CsGaC2O6 (#2) by HSE06 => calculated VBM–CBM gap 5.8 eV
YCuOSe (P4/nmm), (100) surface, 9.6 Å film by r2SCAN => calculated VBM–CBM gap 1.2 eV [observed: bulk YCuOSe (P4/nmm): optical gap 2.58 eV (polycrystal, bulk sample)]
(110) Heusler TaCo2Al surface, d_slab = 6.2 Å by PBEsol+DMFT => calculated VBM–CBM gap 0.0 eV
Ge2O3 (#148) by HSE06 => calculated VBM–CBM gap 3.8 eV
TaMoN2 (#187) by r2SCAN => calculated VBM–CBM gap 0.0 eV
Na3BaCa2Sb2Bi (Amm2) by HSE12s => calculated VBM–CBM gap 1.2 eV
(100) MgLa2SiO6 surface (#87), d_slab = 8.0 Å by optPBE-vdW => calculated VBM–CBM gap 3.6 eV
(100) PrSF surface (#129), d_slab = 5.8 Å by HSEsol => calculated VBM–CBM gap 2.6 eV [observed: bulk PrSF (tetragonal, PbFCl type, P4/nmm): optical gap 2.6 eV (diffuse reflectance)]
Hf6NiSe2 (P-62m), (10-10) surface, 19.0 Å film by PBEsol => calculated VBM–CBM gap 0.0 eV
ZnTaF6 (Immm) by BEEF-vdW => calculated VBM–CBM gap 0.0 eV
(11-20) Cu6Al surface (#166), d_slab = 6.5 Å by HSE06 => calculated VBM–CBM gap 0.0 eV
YbNiC2 (#38) by LDA (remark: 4f levels left out) => calculated VBM–CBM gap 0.0 eV
(010) germanium dioxide surface (#9), d_slab = 13.4 Å by HSE06 (remark: doubtful: the cells may differ in a second way, such as a distortion that only some of them made, so their differences needn't come from the stated change) => calculated VBM–CBM gap 4.2 eV [observed: bulk GeO2 (rutile, P42/mnm): band gap 4.68 eV (10 K, optical absorption)]
(100) ordered Mg0.25Zn0.75O surface (#139), d_slab = 4.3 Å by r2SCAN+D4 => calculated VBM–CBM gap 1.7 eV [observed: Mg0.25Zn0.75O (alloy, wurtzite, P63mc): band gap 3.8 eV (film, 300 K, optical absorption)]
ScAgSe2 (P212121), (001) surface, 13.1 Å film by HSE06 => calculated VBM–CBM gap 1.7 eV
(001) Y2Zr2N3 surface (#12), d_slab = 16.6 Å by HSE06 => calculated VBM–CBM gap 0.0 eV
TiNb11 (#10) by HSE06 => calculated VBM–CBM gap 0.0 eV
Au2InSn, (11-20)-cut slab, slab thickness of about 8 Å, indexed in the ordered cell, In atoms nearest the surface replaced with Al by HSE03 => calculated VBM–CBM gap 0.0 eV
(11-20) ordered Sr0.5Ca0.5AgAs surface (#164), d_slab = 11.1 Å by HSE06 => calculated VBM–CBM gap 0.5 eV
WRh5 (Amm2), (010) surface, 8.2 Å film by mBEEF => calculated VBM–CBM gap 0.0 eV
W2Mo, (101)-cut slab, ~12 Å thick ({310} of the parent cubic lattice), outermost W replaced by Ta by PBEsol => calculated VBM–CBM gap 0.0 eV
(101) Zr4NbGa3 surface (#140), d_slab = 11.7 Å by HSE06 => calculated VBM–CBM gap 0.0 eV
(110) Ti3FeRh2 surface (#123), d_slab = 8.2 Å by rMS-RPBEl => calculated VBM–CBM gap 0.0 eV
HoRu2Si2 (I4/mmm) by HSE03 => calculated VBM–CBM gap 0.0 eV